Crystal, Space group, System, Theory, Remark, Result, experiment
Ba2CuZn, P63/mmc, "Cd substituting for Cu, 1 in 8", r2SCAN+rVV10, doubtful, substitution energy -0.2 eV, -
SnPt₃S₄Se₄, Cm, "neutral point defect V_Pt (next to 3 S and 3 Se), calculated in a cell of 36 atoms", HSE06+D3(BJ), "doubtful: the cell, or its vacuum, may be too small for this result", calculated widest gap near the Fermi level 0.576 eV; calculated gap between filled and empty levels 0.576 eV, -
SrCaAg, I4mm, "(110) surface plane, 10.7 Å slab", HSE06, doubtful: it includes the strain energy of another functional's geometry, surface energy 0.4 J/m2, -
NbV₂W₉, Immm, -, HSE06, -, formation energy -0.1 eV/atom, -
Pb₆Sn₄S₆Te₃Se, Cm, -, PET-MAD-S 1.6 (machine-learned potential), -, formation energy -0.5 eV/atom, -
Na₃VBr₆, C2, "(100) surface plane, 6.7 Å slab", PBEsol, "doubtful: the cells may differ in a second way, such as a distortion that only some of them made, so their differences needn't come from the stated change", electron affinity 5.1 eV, -
Ti₃Ni₃Ge₂Si, P6̄2m, -, PBEsol, -, lowest optical phonon at the zone centre (negative if imaginary) 94.04 cm⁻¹, -
Co₂Pt, C2/m, "(100) surface plane, 7.7 Å slab", HSE06, doubtful: it includes the strain energy of another functional's geometry, surface energy 1.8 J/m2, -
Pd₃Se, Cmcm, -, r2SCAN-L, doubtful: it includes the strain energy of another functional's geometry, formation energy -0.2 eV/atom, -
ullmannite-type IrBiSe, -, "point defect Te_Bi, on 1 of 8 sublattice sites", r²SCAN, -, lattice constant a 6.346 Å; mean distance from the doped site to its 4 nearest neighbours 2.657 Å; change in volume per atom 0.031 %, -
PtPd₅Ag₄, P4/mmm, -, r²SCAN, -, lattice constant a 2.792 Å; lattice constant c 20.25 Å, -
VTiTaC3, P3m1, -, r2SCAN+rVV10, -, density of states within about 0.4 eV of the Fermi level 0.337 states/eV per atom, -
ZrNi₅Zn₇, C2, "neutral point defect Zn_Ni (11-fold site), calculated in a cell of 26 atoms", r²SCAN, -, density of states within about 0.4 eV of the Fermi level 0.528 states/eV per atom, -
Mn3Pt, Pm-3m, "(311) surface, 6.5 Å film", HSE06, doubtful, work function 4.0 eV, -
SnGeSi₁₀, P3m1, "point defect As_Si (site 9 of 10), on 1 of 40 sublattice sites", SevenNet-l3i5 (machine-learned potential), -, substitution energy 0.5 eV, -
BaZn2InSn, P4/nmm, "(100) surface, 7.0 Å film", r²SCAN, -, work function 3.5 eV, -
cubic cesium silver iron chloride, -, -, r²SCAN, not the ground state, largest spin moment on one atom 4.035 μB, "ordered moment 3.5 μB (for Fe, 1.5 K, neutron powder diffraction)"
lead hexafluorozirconate, Cmme, "(110) surface plane, 15.6 Å slab", r²SCAN, -, calculated band gap 5.8 eV, -
La₄Te₂SeS, P2/m, "point defect I_Se, on 1 of 4 sublattice sites", SOGGA, "doubtful: the average over energy may be far from the value at the Fermi level itself, and can even change the other way", density of states within about 0.4 eV of the Fermi level 0.591 states/eV per atom, -
Hf₃VTe₈, R3̄m, "freestanding sheet, 2-layer slab", GAM, doubtful, largest spin moment on one atom 1.935 μB, -
CoNi₂Al₂, R3̄m, "(101̄1) surface plane, 9.1 Å slab", HSE12s, -, net magnetic moment 0.6 μB/atom, -
Pd2SnSe3, P-3, "neutral Ne interstitial, 36-atom cell, from the pure elements", r²SCAN, -, formation energy 1.6 eV, -
Ag₂H₂F₅, Immm, "(100) surface plane, 3.5 Å slab", PBEsol, -, surface energy 0.3 J/m2, -
Sc₅Co₂, C2/c, "(001) surface plane, 6.3 Å slab", HSE06, -, work function 3.2 eV, -